Li2 Mg3 P4 Sn1 [P$\bar{4}$2m]
functional: HSE06
calculated VBM–CBM gap: 1.7 eV

Mn11 O12 [P4/nmm]
functional: r2SCAN+U
remark: the magnetic order is undecided
net magnetization: 0.0 μB/atom

Na2MgB4C4 [P2/c]
functional: r2SCAN+rVV10
bulk modulus K: 156 GPa

B1 Co3 [I4/mcm], (0 0 1) facet
functional: r²SCAN
surface energy γ: 2.4 J/m²

F1 Mg1 Sb1 Sr1 [R$\bar{3}$m]
functional: HSE06
calculated minimum direct band gap: 1.99 eV

Ag11 Mo1 O16 P4 [I$\bar{4}$]
functional: r²SCAN
remark: the magnetic order is undecided
net magnetization: 0.1 μB/atom

Cs2PtGe2 [P-1], (001) surface
functional: r2SCAN+rVV10
remark: perhaps lowered by a distortion
surface energy γ: 0.3 J/m²

KCuZrS3 [Cmcm]
functional: HSE06
calculated minimum direct band gap: 1.51 eV
calculated E$_g$ (with SOC): 1.46 eV
experiment: band gap = 1.4 eV (powder, diffuse reflectance)

AcRh2Ge [Cmcm]
functional: r²SCAN
V/N: 21 Å³ per atom

Co1 Cu11 Ni4 [R3m]
functional: r²SCAN
enthalpy of formation: 0.0 eV atom⁻¹

Cu1 Ga6 Ni3 [P3m1], helium interstitial defect (He$_{i}$)
functional: r²SCAN
change in the cell's net magnetic moment due to a single helium interstitial: 0.00 Bohr magnetons

Pt4Sn3Ge [P63/mmc]
functional: r²SCAN
net magnetization: 0.0 μB/atom

Al6 Ge1 Ti3 [Cmmm]
functional: PBEsol
enthalpy of formation: -0.4 eV atom⁻¹

Na2 Se2 Si1 Te1 [Cmc2$_1$]
functional: r2SCAN+rVV10
V/N: 30 Å³ per atom

Br1 Se1 Ta1 [Pmn2$_1$]
functional: vdW-DF-cx
V/N: 23 Å³ per atom

ScIn3P4 [P63mc], (21-30) surface
functional: r2SCAN+rVV10
surface energy γ: 0.8 J/m²

S9 V5 [C2/m]
functional: r²SCAN
net magnetization: 0.5 μB/atom

H1 I1 Na2 [P3$_1$21], ISPIN = 1
functional: r2SCAN+rVV10
enthalpy of formation: -0.8 eV atom⁻¹

Mn1 Mo1 N2 [Pbcm], (0 2 1) facet
functional: r²SCAN
remark: perhaps lowered by a distortion
surface energy γ: 2.2 J/m²

B2 O5 Tl2 Zn1 [C2]
functional: r²SCAN
V/N: 16 Å³ per atom

Bi4 Se3 Te3 [R3m]
functional: r2SCAN+rVV10
V/N: 32 Å³ per atom

Al2 O12 Si3 Sr3 [Ia$\bar{3}$d]
functional: r2SCAN, harmonic
r2SCAN frequency of the lowest optical mode at Γ (negative values denote imaginary frequencies): 104 1/cm
highest zone-centre mode frequency from r²SCAN, neglecting LO–TO splitting: 968 1/cm
minimum r2SCAN phonon frequency at cell-doubling zone-boundary points (negative if imaginary): 99 1/cm
r2SCAN imaginary soft-mode frequency (most negative value, 0 if none): 0 1/cm
highest phonon frequency calculated with r2SCAN: 970 1/cm
average phonon frequency (r2SCAN): 451 1/cm

Hf24 O64 Os1 Ti7 [Cm]
functional: r²SCAN
calculated VBM–CBM gap: 0.9 eV

Al1 Co3 Fe5 Zr3 [R3m]
functional: r²SCAN
net magnetization: 1.1 μB/atom

S6 Ti7 [P6$_3$/mmc]
functional: r2SCAN+D4
V/N: 16 Å³ per atom

Al1 Ga1 [Cmcm]
functional: r²SCAN
V/N: 17 Å³ per atom

Cr1 F2 O4 Sn1 [C2/m], (0 0 1) facet
functional: r2SCAN+rVV10
semi-local DFT ionization potential (IP): 9.89 eV
electron affinity E$_{ea}$ calculated with a semilocal XC functional: 7.34 eV

Nb2 P1 Se2 [R$\bar{3}$m]
functional: r²SCAN
remark: the magnetic order is undecided
net magnetization: 0.0 μB/atom

O5 Sc2 Sr2 [Ima2], neutral vacancy on the oxygen sublattice (V$_{O}$)
functional: r²SCAN
change in total supercell magnetisation on introducing a vacancy: 0.00 Bohr magnetons

N6 Ti5 [P$\bar{4}$m2]
functional: r²SCAN
net magnetization: 0.0 μB/atom

Al5 Ga4 Sb9 [P3m1]
functional: r2SCAN+rVV10
V/N: 29 Å³ per atom

Al1 O6 Y3 [Cmc2$_1$]
functional: r²SCAN
net magnetization: 0.0 μB/atom